Calculated properties

- cubic perovskite lead hafnate: PBE0 theoretical Eg^dir 4.205 eV [measured: PbHfO3 (perovskite, Pbam): band gap 3.4 eV (optical measurement)]
- Cu3Au-type Pt3Ge: r2SCAN meta-GGA calculated density 17.91 g/cc, mean nearest-neighbour distance 2.783 Å, length of lattice vector a 3.936 Å, mean Ge-site bond distance (CN = 12) 2.783 Å
- huntite-type Fe3LaB4O12: PET-OMat-S (machine-learned potential) (remark: not the ground state) volume per atom 10.6 Å^3/atom [measured: volume 10.09 Å³/atom (diffraction)]
- MgZnO2 (P-4m2), at 15 GPa: GW (G₀W₀@PBEsol) theoretical energy band gap 4.07 eV [measured: Mg0.5Zn0.5O (alloy): band gap 4.5 eV (film, metastable solid solution)]
- Zr3N4 (I-43d): GGA-PBE volume per atom 16.1 Å^3/atom
- θ-tantalum nitride: GGA-PBEsol calculated density 15.19 g/cc, mean nearest-neighbour distance 2.218 Å, length of lattice vector a 2.926 Å, lattice parameter c 2.873 Å, shortest interatomic distance involving Ta 2.218 Å [measured: a = 2.934, c = 2.883 Å (powder XRD refinement); TaN (hexagonal): density 14.36 g/cm³ (X-ray density)]
- rock-salt zinc oxide (Fm-3m, no. 225), applied [110]–[001] shear of +1.5%: GW (G₀W₀@PBE) theoretical energy band gap 1.85 eV [measured: unstrained ZnO (phase not stated): band gap 3.2 eV (probably optical gap)]
- Nb2PbBa3O9 (P6_3/mmc, no. 194), under biaxial strain of +0.5% in the (0001) plane: PET-OMAD-S (machine-learned potential) volume per atom 16.6 Å^3/atom
- Ba3AsPO8 (R3m): r2SCAN meta-GGA me* 0.53 m_0
- In2Ni4MnLu (R-3m, no. 166), (0001)-plane biaxial strain: +1.6%, cell clamped out of plane: GGA-PBE density of states N(E) averaged over approximately EF ± 0.2 eV 0.611 states/eV per atom, spin polarization P close to the Fermi level -22.81 %, maximum atom-resolved spin moment 3.673 Bohr magnetons, ΔE vs. the undeformed cell 6.563 meV per atom, average in-plane stress (σxx + σyy)/2 (tensile > 0) 4.174 GPa
- NiRu3Si8 (R-3m, no. 166), fixed Co3NiSi8 cell: LAK density of states N(E) averaged over approximately EF ± 0.4 eV 0.370 states/eV per atom
- 4H-SiC (P63mc), +1% biaxial strain in the (0001) plane: WC hole conductivity effective mass (directional harmonic mean) 0.611 m_0 [measured: unstrained SiC (4H, P63mc): hole mass 1 m_e (density-of-states)]